Computed values

Calculations on OTi₄ [Pm3̄m] with DFT-PBEsol yield a V/N of 14 A^3/atom.

Calculations on Mg3Zn5S5Se3 [P3m1] with DFT-r2SCAN yield a V/N of 22 A^3/atom.

Calculations on NiTa [P4/mmm] with PET-OMat-S (machine-learned potential) yield a V/N of 14 A^3/atom.

Calculations on Cu2Al2SeS3 [C2] with DFT-r2SCAN yield a V/N of 19 A^3/atom.

With PET-OMat-S (machine-learned potential), we obtain for CSi₇ [I4̄2m] (at a pressure of 2.5 GPa) a V/N of 17 A^3/atom.

Calculations on ClCuF₅LiSr [P1] with HISS yield a V/N of 14 A^3/atom.

With r2SCAN+D3(BJ), we obtain for HfI₆Ru [P3̄1m] (-0.75% (0001) biaxial strain) a V/N of 36 A^3/atom.

With DFT-PBEsol, we obtain for AgAlS₂ [R3̄m] a V/N of 19 A^3/atom. As measured, AgAlS2 (P3m1) has a volume of 18.14 Å³/atom (diffraction).

Calculations on Cu2ZnSiS4 [Pmn21] with DFT-PBEsol yield a V/N of 18 A^3/atom. As measured, it has a volume of 18.26 Å³/atom (296 K, diffraction).

Calculations on AcLaRb₂Se₄ [P2/m] with DFT-HSE06 yield a V/N of 35 A^3/atom.

With PBEsol0, we obtain for MgZn4SSe4 [R3m] a V/N of 22 A^3/atom.

Calculations on Al₂In₃Ta₃ [P6̄2m] with DFT-HSE06 yield a V/N of 19 A^3/atom.

With DFT-r2SCAN, we obtain for PtS [P4₂/m] (-0.75% (001) biaxial strain) a V/N of 17 A^3/atom. As measured, unstrained PtS (P42/mmc) has a volume of 18.36 Å³/atom (diffraction).

With MACE-MPA-0 (machine-learned potential), we obtain for NiSn₄ [I4/mmm] (-2.4% (001) biaxial strain) a V/N of 23 A^3/atom.

Calculations on FeAlH6 [R-3] with BEEF-vdW yield a V/N of 8 A^3/atom.

Calculations on CaFMgO₄P [C2/c] with SevenNet-0+D3(BJ) (machine-learned potential) yield a V/N of 11 A^3/atom.

Calculations on Hf4NbMo [Cmmm] with DFT-PBEsol yield a V/N of 20 A^3/atom.

Calculations on CuRuScZr [P4mm] with vdW-DF3-opt2 yield a V/N of 17 A^3/atom.

Calculations on As₄Se₃ [R3̄m] (at a pressure of 6 GPa) with vdW-DF-cx yield a V/N of 20 A^3/atom.

With DFT-HSE06, we obtain for AgCl₆GeK [F4̄3m] a V/N of 25 A^3/atom.

Calculations on AuF₂ [Cmce] with rVV10 yield a V/N of 16 A^3/atom.

Calculations on Cl₃FNbRb₂ [Immm] with DFT-r2SCAN (remark: doubtful: two programs disagree under PBEsol) yield a V/N of 25 A^3/atom.

Calculations on Y3Ag2In [P4/mmm] with DFT-r2SCAN yield a V/N of 25 A^3/atom.

Calculations on ordered Mg₀.₅Cd₀.₅O [R3m] (at a pressure of 4 GPa) with DFT-r2SCAN yield a V/N of 13 A^3/atom.

Calculations on AuNiRu₄ [P4/mmm] with DFT (LDA) yield a V/N of 13 A^3/atom.

With DFT-PBEsol, we obtain for BeCd₂O₃ [Imm2] a V/N of 12 A^3/atom.

With N12, we obtain for CoCs₂Pd₂S₄ [Fmmm] a V/N of 26 A^3/atom.

Calculations on F₈InPt₂ [C2/m] (+1% (010) biaxial strain) with DFT-r2SCAN yield a V/N of 15 A^3/atom.

Calculations on Ir₂Mg₄Sc₃Y [Amm2] (-2.25% (010) biaxial strain) with DFT-r2SCAN yield a V/N of 21 A^3/atom.

Calculations on ZrZn [P4/mmm] with r2SCAN+D3(BJ) yield a V/N of 18 A^3/atom. When ZrZn (Pm-3m) is measured, the volume is 18.56 Å³/atom (diffraction).

With DFT-PBEsol, we obtain for HfIn₃N₄ [Pm3̄m] (-0.8% (110) biaxial strain) a V/N of 13 A^3/atom.

With DFT-r2SCAN, we obtain for Ba2Fe2OSe2F2 [I4/mmm] a V/N of 19 A^3/atom. Measurements on Ba2Fe2OSe2F2 (I4/mmm) find a volume of 19.08 Å³/atom (293 K, diffraction).